Calculated properties

DFT-r2SCAN predicts that MnNi7 (Im-3m) has a cell volume per atom of 10.9 Å3/atom.

DFT-PBEsol gives V<sub>2</sub>Co<sub>3</sub>Pd (C2) a cell volume per atom of 11.7 Å3/atom.

DFT-HSE06 predicts that MoWN<sub>4</sub> (P-6m2) (+3% biaxial strain in the (11-20) plane) has a cell volume per atom of 9.7 Å3/atom.

DFT-PBEsol gives UNi5 (F-43m) (+1.5% biaxial strain in the (111) plane) a cell volume per atom of 12.6 Å3/atom.

MACE-MPA-0 (machine-learned potential) predicts that Ni<sub>3</sub>CuAl<sub>2</sub> (P3m1) (+2.4% biaxial strain in the (11-20) plane) has a cell volume per atom of 12.5 Å3/atom.

PET-MAD-S 1.6 (machine-learned potential) predicts that B19 MoRh (Pmma) (+2.4% uniaxial strain along [100]) has a cell volume per atom of 14.7 Å3/atom.

DFT-HSE06 predicts that Al<sub>5</sub>P<sub>2</sub>AsSb<sub>2</sub> (R3m) (R3m order with 43% unlike pairs) has a cell volume per atom of 24.3 Å3/atom.

SevenNet-0 (machine-learned potential) gives W<sub>2</sub>Ru<sub>3</sub>IrCo<sub>2</sub> (Pmm2) a cell volume per atom of 13.8 Å3/atom.

DFT-r2SCAN predicts that Rb<sub>2</sub>CaSe<sub>2</sub>O<sub>8</sub> (R-3m) (-0.75% biaxial strain in the (0001) plane) has a cell volume per atom of 15.5 Å3/atom.

DFT-r2SCAN gives Pd<sub>6</sub>MnNiS<sub>8</sub> (P2/m) (-0.5% uniaxial strain along [100]) a cell volume per atom of 17.2 Å3/atom.

Tersoff (force field) predicts that CSi<sub>5</sub> (C222) (+3% biaxial strain in the (010) plane) has a cell volume per atom of 16.5 Å3/atom.

DFT-PBEsol predicts that HgSnZnSe<sub>3</sub> (P3m1) has a cell volume per atom of 22.3 Å3/atom.

rev-vdW-DF2 predicts that TaMo<sub>3</sub>S<sub>8</sub> (Imm2) has a cell volume per atom of 18.1 Å3/atom.

DFT-r2SCAN predicts that NbNi4 (I4/m) has a cell volume per atom of 11.8 Å3/atom.

DFT-r2SCAN predicts that InBi<sub>3</sub>Se<sub>2</sub>Te<sub>4</sub> (Imm2) has a cell volume per atom of 31.4 Å3/atom.

r²SCAN+rVV10 gives SnPbSeTe (P4/nmm) a cell volume per atom of 30.4 Å3/atom.

SevenNet-0 (machine-learned potential) predicts that Ti2RhAl2 (R3m) has a cell volume per atom of 16.1 Å3/atom.

DFT-PBEsol predicts that β-molybdenum digermanide (I4/mmm) (+2.4% biaxial strain in the (100) plane) has a cell volume per atom of 15.3 Å3/atom. As measured, unstrained MoGe2 (Pnma) has a volume of 15.65 Å³/atom (diffraction).

DFT-PBEsol gives Y<sub>5</sub>C (R-3m) (-1.2% uniaxial strain along [1-100]) a cell volume per atom of 26.6 Å3/atom.

DFT-PBEsol gives MnTaNb (P3m1) a cell volume per atom of 15.2 Å3/atom.

SCAN+rVV10 predicts that NbSn2S2Se4 (P3m1) has a cell volume per atom of 24.0 Å3/atom.

DFT-PBEsol gives NaLiMgZrSe<sub>4</sub> (P2/m) (-1.5% uniaxial strain along [100]) a cell volume per atom of 21.2 Å3/atom.

DFT-HSE06 predicts that Sr<sub>2</sub>LaNbO<sub>6</sub> (C2/m) has a cell volume per atom of 15.1 Å3/atom.

PET-OMat-S+D3(BJ) (machine-learned potential) gives C<sub>8</sub>H<sub>12</sub>O<sub>4</sub> (P-1) a cell volume per atom of 7.9 Å3/atom. As measured, it has a volume of 8.83 Å³/atom (296 K, diffraction).

PET-OMat-S (machine-learned potential) predicts that Hf<sub>3</sub>Zr<sub>3</sub>GeSi<sub>2</sub> (P-62m) has a cell volume per atom of 19.6 Å3/atom.

DFT-r2SCAN predicts that AgHg<sub>2</sub>GaTe<sub>4</sub> (I-42m) (-2.25% biaxial strain in the (001) plane) has a cell volume per atom of 32.5 Å3/atom.

DFT-r2SCAN predicts that KAu<sub>2</sub>AsO<sub>4</sub> (I222) has a cell volume per atom of 17.2 Å3/atom.

GFN1-xTB (tight binding) predicts that SnGeSi<sub>6</sub> (I-4) (-1.2% biaxial strain in the (100) plane) has a cell volume per atom of 23.0 Å3/atom.

OFR2 gives HfPd4Zn (F-43m) a cell volume per atom of 16.0 Å3/atom.

DFT-r2SCAN gives Sr (Im-3m) (+1.5% biaxial strain in the (111) plane) a cell volume per atom of 57.2 Å3/atom. In experiments on unstrained Sr (Fm-3m), the volume is 56.32 Å³/atom (diffraction).

PET-OMat-S (machine-learned potential) predicts that Mg2Zn3SSe4 (R3m) has a cell volume per atom of 24.2 Å3/atom.

MACE-MPA-0 (machine-learned potential) predicts that Au<sub>4</sub>Pd<sub>4</sub>Ge (I4/mmm) has a cell volume per atom of 16.7 Å3/atom.